Task: estimate the r2SCAN result for ordered CaIn₀.₅Al₀.₅ (Fm3̄m, cubic).
Answer: unscreened Drude plasma frequency ħω_p 6.05 eV, lowest volume plasmon energy Ep 10.78 eV, localised surface plasmon Q factor (−ε1/ε2) for 633 nm light 0.54, solar absorptance αs (opaque) 35 %, visible light transmittance of a 10 nm film 31 % and mean imaginary part of the interband dielectric function from 800 to 2500 nm 9.8

Task: estimate the r2SCAN result for cerium iridium antimonide (CeIrSb) (Pnma, orthorhombic).
Answer: volume 22.4 A^3/atom

Task: estimate the r2SCAN result for the Zr-Ni compound Zr₃Ni (P4/mmm, tetragonal).
Answer: compression modulus 114 GPa

Q: What does r2SCAN+rVV10 give for sodium magnesium tin selenide (Na₂MgSnSe₄) (C2, monoclinic)?
A: The average partial charge on sodium by Bader partitioning is 0.86 e, the average partial charge on magnesium by Bader partitioning is 1.66 e, the average partial charge on tin by Bader partitioning is 1.31 e and the average partial charge on selenium by Bader partitioning is -1.17 e.

Task: estimate the r2SCAN shifted to the HSE06 gap result for potassium lanthanum indium oxide (K₄La₃InO₈) (R3̄m, rhombohedral).
Answer: no(589 nm) 1.93 and index of refraction along c at a wavelength of 589 nm 1.83

Q: What does r2SCAN+rVV10 give for sodium calcium mercury antimonide (Na₂CaHgSb₂) (Pmc2₁, orthorhombic)?
A: The calculated minimum vertical band gap in the presence of SOC is 0.16 eV.

Task: estimate the r2SCAN result for barium copper phosphide (BaCu₄P₂) (R3̄m, rhombohedral).
Answer: compression modulus 94 GPa

Q: What does r2SCAN give for ytterbium manganese germanide (YbMnGe) (Pnma, orthorhombic)?
A: The mean Bader basin volume V_Bader of Yb is 16.8 Å3, the mean Bader basin volume V_Bader of Mn is 16.2 Å3 and the mean Bader basin volume V_Bader of Ge is 27.1 Å3.

Task: estimate the r2SCAN result for Zr₃GeO (Cmcm, orthorhombic).
Answer: ε2 at 0.5 eV excluding the intraband (Drude) term 55, ε2 at 0.75 eV excluding the intraband (Drude) term 45, ε2 at 1 eV excluding the intraband (Drude) term 34, ε2 at 1.25 eV excluding the intraband (Drude) term 27, ε2 at 1.5 eV excluding the intraband (Drude) term 23 and ε2 at 2 eV excluding the intraband (Drude) term 20

Q: What does r2SCAN give for the Ba-Pt-Zn compound Ba₅Pt₂Zn₅ (C2/m, monoclinic)?
A: The Ba 5d partial density of states at the Fermi level per eV per Ba atom is 0.93, the Pt 5d partial density of states at the Fermi level per eV per Pt atom is 0.17 and the Zn 3d partial density of states at the Fermi level per eV per Zn atom is 0.006.

Q: What does r2SCAN give for Cu3Ga2Cr12Se24 (I-4m2)?
A: The formation energy per atom is -0.76 eV atom⁻¹.

Task: estimate the r2SCAN result for the Sc-Zr-Fe compound Sc₂Zr₃Fe₂ (C2/m, monoclinic).
Answer: Vzz at the Sc nucleus 1.88 ×10²¹ V/m², quadrupole asymmetry parameter for scandium 0.11, magnitude of e²qQ/h at the Sc site 9.98 MHz, max. NQR freq. (Sc) 2.14 MHz, Vzz at the Fe nucleus -2.47 ×10²¹ V/m² and quadrupole asymmetry parameter for iron 0.61

Q: What does r2SCAN give for the Ta-Nb-Pt compound TaNbPt (Fmm2, orthorhombic)?
A: The Ta–Pt nearest-neighbor distance is 2.78 Å and the nearest-neighbour Nb–Nb distance is 2.81 Å.

Task: estimate the r2SCAN result for calcium yttrium sulfide (Ca₄YS₅) (I4/mmm, tetragonal).
Answer: density of states at the Fermi level 0.15 per eV per atom

When Sr3Ag2 (R-3) is measured, the volume is 35.54 Å³/atom (diffraction).
Task: estimate the r2SCAN result for the Sr-Ag compound Sr₃Ag₂ (R3̄, rhombohedral).
Answer: volume 35.8 A^3/atom

Q: What does r2SCAN give for the Co-Pt compound Co₅Pt₄ (I4/mmm, tetragonal)?
A: The ε2 at 0.5 eV excluding the intraband (Drude) term is 130, the ε2 at 0.75 eV excluding the intraband (Drude) term is 65, the ε2 at 1 eV excluding the intraband (Drude) term is 53, the ε2 at 1.25 eV excluding the intraband (Drude) term is 45, the ε2 at 1.5 eV excluding the intraband (Drude) term is 35 and the ε2 at 2 eV excluding the intraband (Drude) term is 26.